Y₂ScInN₄ (R3m) was studied in PET-MAD-S 1.6 (machine-learned potential), where its elastic constant C44 equals 90.70 GPa, its Poisson's ratio (Hill average) equals 0.241, its longitudinal speed of sound in a polycrystal equals 7.047 km/s, its transverse speed of sound in a polycrystal equals 4.114 km/s and its elastic Debye temperature equals 573.4 K.
Within HSE06, In2SeS (P-6m2) is found to have a theoretical band gap of 1.35 eV.
Mn2Fe3Ni7 (Fmmm) was studied in LDA, where its theoretical band gap equals 0.00 eV.
Within HSE06@PBE, MgCdZn2S4 (Cm) is found to have a theoretical smallest direct gap of 3.095 eV.
B₃Al₂P₅ (R3m) was studied in GGA-PBE, where its theoretical smallest direct gap equals 1.361 eV.
FeB₃N₄ (P6̄m2) (under 0.5 GPa) was studied in GFN1-xTB (tight binding), where its theoretical band gap equals 0.00 eV.
Within GGA-PBEsol, SrSnO₂ (P2₁/m) (shear strain of +0.75% between the [001] and [010] directions) is found to have a mean distance to the nearest neighbour of 2.148 Å, a shortest distance from Sn to its first shell of neighbours of 2.039 Å and a longest distance from Sn to its first shell of neighbours of 2.263 Å.
Within LAK, strontium manganite (C222₁) (remark: not the ground state) is found to have a magnetic moment of 0.60 μB/atom.
Within PET-MAD-S 1.6 (machine-learned potential), In₂Ga₂P₂SbAs (Cm) is found to have a bulk modulus of 60 GPa.
beryllium fluoride (P6₂22) was studied in LDA, where its mean electronic relative permittivity equals 1.770, its long-wavelength refractive index (mean over directions) equals 1.330 and its birefringence (extraordinary less ordinary index) equals 0.002. Measurements on BeF2 (amorphous) find a refractive index of 1.275 (at 589 nm).
Nb₃CN₂ (Pmmn) (-3% biaxial (001) strain at constant perpendicular cell length) was studied in GGA-PBE, where its density of states within about 0.4 eV of the Fermi level equals 0.426 states/eV per atom, its energy relative to the unstrained cell equals 47.80 meV/atom and its mean in-plane stress, positive in tension equals -24.89 GPa.
Within r2SCAN+D3(BJ), KLaHf₂O₆ (Fm3̄m) (under 9 GPa) is found to have a volume of 13.2 Å³/atom.
Within GGA-PBE, AlB2-type CrB2 (P6/mmm) (at 4 GPa) is found to have a change in volume of -1.627 %.
Within LDA, Hf₂ZrGeS₈ (P4̄2m) (under 5 GPa) (remark: doubtful) is found to have a hole mass (harmonic mean over directions) of 0.893 m_e.
Within GGA-PBEsol, magnesium tin nitride (R3m) (lattice parameters set to MgGeN₂ values) is found to have a theoretical smallest direct gap of 0.218 eV. Measurements on unstrained MgSnN2 (alloy, Fm-3m) find a band gap of 2.3 eV.
Within GGA-PBE, Na3TiF8 (Cmcm) (on the lattice of Na3ZrF8) is found to have a theoretical band gap of 0.00 eV.